Within DFT-r2SCAN, Mg₃GaN (space group Pm3̄m) is found to have a ΔEf of -0.5 eV atom⁻¹.
chalcopyrite CuInS₂ (space group I4̄2d) (ISPIN = 1) was studied in DFT-r2SCAN, where its ΔEf equals -0.6 eV atom⁻¹. In experiments on CuInS2 (I-42d), the formation enthalpy is -222 kJ/mol (give or take 0.034, from 902 to 1,110 K, by Knudsen-cell mass spectrometry).
Cu₂BeSiTe₄ (space group I4̄2m) was studied in DFT-r2SCAN, where its ΔEf equals -0.2 eV atom⁻¹.
Ti₄Al₃C₆ (space group P6₃/mmc) was studied in r2SCANh, where its ΔEf equals -0.7 eV atom⁻¹.
Mn4Co11Ge5 (space group I4/m) was studied in DFT-r2SCAN, where its ΔEf equals -0.2 eV atom⁻¹.
Sc₂FeSi₂ (space group C2/m) was studied in DFT-r2SCAN, where its ΔEf equals -0.7 eV atom⁻¹.
Within DFT-r2SCAN, SmHfF₇ (space group P2₁/c) is found to have a ΔEf of -4.2 eV atom⁻¹.
Within DFT-r2SCAN, MnCo₂Ga₃ (space group P4/mmm) is found to have a ΔEf of -0.2 eV atom⁻¹.